Computed values

Compound & Space group & System & experiment & Functional & Remark & Calculated band gap [eV] \\
\hline
rhombohedral Sn$_2$HfSiO$_6$ & R3, no. 146 & -3% biaxial strain parallel to (0001), zero out-of-plane strain & - & DFT (LDA) & - & 1.67 \\
trigonal Zr$_3$S$_2$Se$_4$ & P$\bar{3}$m1, no. 164 & - & - & HSE06+D3(BJ) & - & 0.71 \\
trigonal AuCuCoSn & P3m1, no. 156 & - & - & HSEsol & - & 0.00 \\
rhombohedral rubidium iodate & R3m, no. 160 & cell parameters taken from CsIO$_3$ & unstrained RbIO3 (R3m): optical gap = 4.0 eV (at an unstated temperature) & r2SCAN+D4 & - & 3.58 \\
hexagonal molybdenum mononitride & P6$_3$/mmc, no. 194 & under uniaxial strain of -0.5% in the [0001] direction & unstrained MoN (P63mc): band gap = 0 eV (a metal, no gap) & HSE12s & - & 0.00 \\
rhombohedral CaAgSeBr & R$\bar{3}$m, no. 166 & - & - & HSE06+D3 & - & 2.64 \\
trigonal SrPbCu$_2$P$_2$ & P$\bar{3}$m1, no. 164 & cell parameters taken from SrPbCu$_2$As$_2$ & - & MN12-SX & - & 0.00 \\
trigonal Ti$_3$SeO$_5$ & P31m, no. 157 & - & - & DD-PBE0 & - & 3.18 \\
rhombohedral WTeO$_6$ & R$\bar{3}$, no. 148 & - & - & GW (G0W0@HSE06) & - & 3.94 \\
monoclinic MnSnS$_4$ & P2/m, no. 10 & - & - & optB88-vdW & - & 0.00 \\
monoclinic Ca$_5$B$_3$O$_9$F & Cm, no. 8 & under uniaxial strain of -1.5% in the [010] direction & - & DFT (LDA) & - & 4.13 \\
hexagonal Cd$_4$Pt$_2$InAl & P$\bar{6}$m2, no. 187 & - & - & DFT-HSE06 & - & 0.00 \\
trigonal Li$_2$AgAl$_3$Te$_6$ & P31m, no. 157 & - & - & DFT-r2SCAN & - & 0.74 \\
cubic HfRhNiSn & F$\bar{4}$3m, no. 216 & - & - & r2SCAN-L & - & 0.00 \\
rhombohedral InAl$_5$P$_6$ & R3, no. 146 & - & - & revM11 & - & 7.01 \\
trigonal MgCu$_3$In$_2$ & P$\bar{3}$m1, no. 164 & - & - & DFT-HSE06 & - & 0.00 \\
AgC2N3 & Pnma & -2% uniaxial strain along [001] & - & DFT-PBEsol & doubtful: the cell isn't fully relaxed & 3.35 \\
hexagonal zinc sulphide & - & - & band gap = 3.91 eV (2H, 2 K, gap at Gamma) & DFT-HSE06 & - & 3.31 \\
TlSiS3 & P-31m & - & - & HSE06+D3(BJ) & - & 1.01 \\
monoclinic AgZn$_2$AlSe$_3$S & Cm, no. 8 & - & - & DD-RSH-CAM & - & 2.96 \\
cubic Bi$_{12}$SnO$_{20}$ & I23, no. 197 & under uniaxial strain of -3.6% in the [111] direction & unstrained Bi12SnO20 (I23): band gap = 2.86 eV (powder, 295 K, diffuse reflectance) & DFT-HSE06 & - & 3.60 \\
orthorhombic Zn$_2$SSe & Pmm2, no. 25 & - & - & rMGGAC & - & 2.88 \\
wurtzite magnesium telluride & - & strained +3% in shear between [11$\bar{2}$0] and [1$\bar{1}$00] & unstrained MgTe (β, wurtzite, P63mc): band gap = 3.49 eV (direct) & revPBE0 & - & 3.99 \\
orthorhombic In$_3$GaN$_2$As$_2$ & Amm2, no. 38 & - & - & DFT-r2SCAN & - & 0.00 \\